Computed values

At the r²SCAN+D3(BJ) level, Zn$_3$Cu$_3$OS$_5$ [P3m1, No. 156] shows a density of states within about 0.4 eV of the Fermi energy of 0.210 states/eV per atom.

According to GGA-PBE, PbSrNb2O6 [P4/mmm] has a density of states within about 0.2 eV of the Fermi energy of 0.324 states/eV per atom.

According to GFN1-xTB (tight binding), 3C-gallium phosphide has a cell volume per atom of 22.5 Å³ per atom. As measured, it has a volume of 20.24 Å³/atom (diffraction).

According to LDA, manganese metagermanate (MnGeO$_3$) [R3c, No. 161] (biaxial ε$_∥$ = -1.2%, (0001) plane) has a calculated VBM–CBM gap of 0.00 eV.

According to PBE+D3, Al$_2$GaP$_3$ [Cmc2$_1$, No. 36] (Cmc21 configuration, 44% heteroatomic pairs) (remark: doubtful: it includes the strain energy of another functional's geometry) has an enthalpy of formation of -0.60 eV atom⁻¹.

According to GGA-PBE, nickel tungstate (NiWO$_4$) [P2/c, No. 13] has an electron effective mass of 0.93 m0.

At the BLYP level, δ-Pd$_2$Al$_3$ [P$\bar{3}$m1, No. 164] (remark: doubtful: it includes the strain energy of another functional's geometry) shows an enthalpy of formation of -0.75 eV atom⁻¹.

According to r²SCAN, ordered Zr$_{0.5}$Hf$_{0.5}$N [P4/mmm, No. 123] has a cell volume per atom of 11.8 Å³ per atom.

At the r²SCAN+D4 level, ordered K$_{1.5}$Na$_{0.5}$TeO$_3$ [P$\bar{3}$, No. 147] (biaxially strained by -3.6% in the (0001) plane, cell otherwise fixed) shows an electron effective mass of 1.17 m0.

At the r²SCAN level, GaAlWO6 [P-421m] shows an electron effective mass of 0.78 m0.

According to PBE+U, TiFe$_2$SrO$_6$ [R3, No. 146] has a largest local magnetic moment (spin contribution) of 4.090 μB.

At the r²SCAN level, antimony trisulfide (Sb$_2$S$_3$) [C2/m, No. 12] (remark: doubtful: it includes the strain energy of another functional's geometry) shows an enthalpy of formation of -0.25 eV atom⁻¹. In experiments on Sb2S3 (amorphous), the formation enthalpy is -151 kJ/mol (298 K, orange form).

At the GGA-PBE level, NiZrSi$_2$ [Pmn2$_1$, No. 31] (biaxial ε$_∥$ = +0.8%, (001) plane) shows a cell volume per atom of 14.6 Å³ per atom.

According to GGA-PBE, Ga2PAs [Cm] has an orientationally averaged effective hole mass (harmonic average) of 0.130 m0.

According to revTPSS, Co$_3$Ru$_5$MoNb$_3$ [Pmm2, No. 25] (uniaxial strain ε = +2% along [001]) has a density of states within about 0.4 eV of the Fermi energy of 1.022 states/eV per atom, a total energy per atom referenced to zero strain of 3.650 meV/atom and a σ (uniaxial, tension positive) of 4.451 GPa.

According to vdW-DF2, trivanadium silicide (V$_3$Si) [Fm$\bar{3}$m, No. 225] (remark: doubtful: it includes the strain energy of another functional's geometry) has an enthalpy of formation of -0.10 eV atom⁻¹. In the lab, V3Si (cubic, Pm-3n) shows a formation enthalpy of -150.7 kJ/mol, or -0.3905 eV/atom.

At the WC level, a freestanding sheet of Re2S3Se (remark: doubtful) shows a work function φ of 4.55 eV.

According to PBE+U, Au$_4$GdC$_4$ [P4$_2$/nnm, No. 134] has an enthalpy of formation of 0.59 eV atom⁻¹.

At the GGA-PBEsol level, GaIn$_2$Sb$_2$As [Imm2, No. 44] shows an enthalpy of formation of -0.11 eV atom⁻¹.

According to r²SCAN, Ta$_5$C$_3$ [P6$_3$/mcm, No. 193] has a density of states within about 0.4 eV of the Fermi energy of 0.492 states/eV per atom.

According to PBE0@PBE, ordered W$_{0.5}$Mo$_{0.5}$O$_3$ [Pm, No. 6] has a calculated VBM–CBM gap of 3.64 eV.

At the SevenNet-l3i5 (machine-learned potential) level, ordered Sn$_{0.125}$Si$_{0.875}$C [R3m, No. 160] shows a cell volume per atom of 11.2 Å³ per atom.

At the GGA-PBEsol level, Ta2Be [I4/mcm] shows a cell volume per atom of 14.5 Å³ per atom.

According to LDA, TiPbO$_2$S [Amm2, No. 38] (at 12 GPa) has a cell volume per atom of 13.8 Å³ per atom.

At the AM05 level, TaW3Mo2 [Amm2] (+4.5% shear strain between [100] and [001]) shows a density of states within about 0.2 eV of the Fermi energy of 0.440 states/eV per atom.

At the rSCAN level, Be$_2$MgN$_2$ [P$\bar{3}$m1, No. 164] shows a calculated VBM–CBM gap of 4.70 eV.

According to GGA-PBEsol, RuZrCaSrO$_6$ [Pmmm, No. 47] has a mass per unit volume of 5.422 g/cm3, an average distance from each atom to its closest neighbor of 2.137 angstrom, a length of lattice vector a of 3.973 angstrom, a lattice parameter b of 5.637 angstrom, a c of 5.688 angstrom and an average distance from the Ca site to its 12 nearest neighbors of 2.815 angstrom.

According to r²SCAN, paraelectric lithium niobate (biaxial ε$_∥$ = +3%, (0001) plane) has a total energy per atom referenced to zero strain of 16.07 meV/atom and an average in-plane stress (σ$_{xx}$ + σ$_{yy}$)/2 (tensile > 0) of 7.963 GPa.

According to PET-OMAD-S (machine-learned potential), Ge$_3$C [P3m1, No. 156] has a compression modulus of 96 GPa.

At the optB88-vdW level, MoSi2-type PdZr$_2$ [I4/mmm, No. 139] shows a density of states within about 0.2 eV of the Fermi energy of 0.724 states/eV per atom, an average band velocity magnitude at E$_F$ of 4.032 10⁵ m/s, a polycrystalline shear modulus in the Voigt-Reuss-Hill approximation of 47.45 GPa, an E$_{VRH}$ of 126.7 GPa, a C11 of 195.7 GPa and a C12 of 93.68 GPa.

According to GGA-PBEsol, cubic spinel zinc silicate (lattice parameters set to Ni$_2$SiO$_4$ values) has an electron effective mass of 0.32 m0.

According to r²SCAN+D3(BJ), ordered Hf$_{0.5}$Zr$_{0.5}$Cl$_4$ [P2, No. 3] has a shortest Hf nearest-neighbour distance of 2.301 angstrom and a longest Hf bond length in the first coordination shell of 2.634 angstrom.